First-principles data

r²SCAN+rVV10 run on C7H5Br2NO2 in P-1 finished: calculated bandgap = 2.86 eV
OFR2 run on Fe2WMoS8 in Imm2 finished: DOS near EF (about ±0.4 eV) = 0.275 states/eV per atom, electron spin polarization in an energy window around EF = -17.81 %, maximum atom-resolved spin moment = 1.449 Bohr magnetons
rev-vdW-DF2 run on β-tin monoselenide finished: compression modulus = 36 GPa; vs experiment: SnSe (GeS-type orthorhombic (Phase I), Pnma): bulk modulus = 39.8 GPa (powder, 300 K, EOS fit to synchrotron XRD P-V data)
SCAN run on AgMnF3 in Pm-3m, on the lattice of AgZnF3 finished: DOS near EF (about ±0.2 eV) = 0.180 states/eV per atom, electron spin polarization in an energy window around EF = 73.06 %, maximum atom-resolved spin moment = 4.464 Bohr magnetons
DFT-HSE06 run on TaNbVO6 in Cm, 120-degree spiral spin configuration (remark: doubtful: the k-mesh, or the interpolation on it, may be too coarse) finished: total energy difference ΔE relative to the FM-initialised state = 1.908 meV per V atom
DFT-r2SCAN run on ordered Li0.5Na0.5AlSe2 in I-42m (remark: without LO-TO splitting) finished: highest Γ-point phonon frequency = 418 cm⁻¹
PBEsol+DMFT run on AgFe2SbTe4 in Aem2 finished: max. long-lived d moment (PM state) = 2.577 Bohr magnetons, maximum instantaneous local moment of a d shell = 2.743 Bohr magnetons
HSE06+BSE run on ordered LuTa0.5Nb0.5O4 in P-1 (remark: doubtful) finished: lowest direct exciton binding energy = 1.035 eV, refractive index n at 589 nm with electron-hole interaction = 2.229
rev-vdW-DF2 run on AlSBr in P21/m finished: compression modulus = 15 GPa
BEEF-vdW run on BaLaTi2N5 in P4/mmm, +1.5% axial strain in the [001] direction finished: mean atomic volume = 14.7 Å^3/atom
PET-OMAD-S (machine-learned potential) run on stannite Cu2HgSnS4, -4.5% axial strain in the [100] direction finished: elastic strain energy = 4.280 meV per atom, σ_uniaxial (tensile > 0) = -1.391 GPa
DFT-r2SCAN run on Pt5Ni4Co in P4/mmm finished: magnetic moment = 0.73 μB/atom
DFT-r2SCAN run on Y2Si2S7 in C2/m finished: compression modulus = 59 GPa
DFT-PBEsol run on UCdO4 in R-3m finished: ε(0) = 24.1
DFT-PBEsol run on Ag2GeS3 in Cc finished: ρ = 4.937 g/cm^3, average nearest-neighbour interatomic distance = 2.308 angstrom, lattice parameter a = 6.702 angstrom, lattice constant b = 12.10 angstrom, cell length c = 6.664 angstrom, lattice angle β of the conventional cell = 106.8 °; vs experiment: Ag2GeS3 (orthorhombic, Cmc21): density = 4.828 g/cm³ (calculated from lattice parameters, X-ray)
TM run on MoPd3 in R-3m finished: mean atomic volume = 14.8 Å^3/atom
DFT-PBEsol run on PtFe4Ni3 in C2 finished: formation energy per atom = -0.04 eV per atom
DFT (LDA) run on FeCu2Ga in P4/mmm (remark: without LO-TO splitting) finished: highest Γ-point phonon frequency = 284 cm⁻¹
DFT-PBEsol run on AlGaS2Te in Pmm2, +4.5% shear strain between [100] and [001] (remark: doubtful) finished: electron band mass = 0.44 m_e
r²SCAN+D3(BJ) run on C4H20Cl6Ir2O6 in P-1, at 4 GPa (remark: doubtful) finished: harmonic mean of the directional hole effective masses = 4.584 m_e
DFT-HSE06 run on Cd6S5Te in R3, +0.5% axial strain in the [1-100] direction finished: lattice parameter a = 7.377 angstrom, cell length c = 20.73 angstrom, ρ = 4.926 g/cm^3, average nearest-neighbour interatomic distance = 2.574 angstrom, shortest Cd nearest-neighbour distance = 2.536 angstrom, longest Cd bond length in the first coordination shell = 2.790 angstrom
DFT-r2SCAN run on FeCoGa in I4mm finished: DOS near EF (about ±0.2 eV) = 0.532 states/eV per atom, mean Fermi velocity ⟨vF⟩ = 4.631 10⁵ m/s, electron spin polarization in an energy window around EF = -46.15 %, maximum atom-resolved spin moment = 2.842 Bohr magnetons
DFT-r2SCAN run on SrTi3O7 in P21/m, +1% axial strain in the [100] direction finished: longest O bond length in the first coordination shell = 2.372 angstrom, average transverse strain = -0.268 %
DFT-PBEsol run on ordered PbSnSe0.5S1.5 in Cmmm (remark: without LO-TO splitting) finished: highest Γ-point phonon frequency = 234 cm⁻¹